formula, space group, theory, theoretical band gap [eV], measured
CaAu2O4, I41/a, HSE06, 3.35, -
raspite (PbWO4), P21/c, DD-RSH-CAM with spin-orbit coupling, 4.58, "optical gap = 3.75 eV (6 K, exciton band from reflectance with Kramers-Kronig analysis)"
CuBC4N4 (copper(I) tetracyanoborate), P-43m, an optimally tuned hybrid with spin-orbit coupling, 5.86, -
SO3, P21/c, DD-r2SCANH, 10.23, -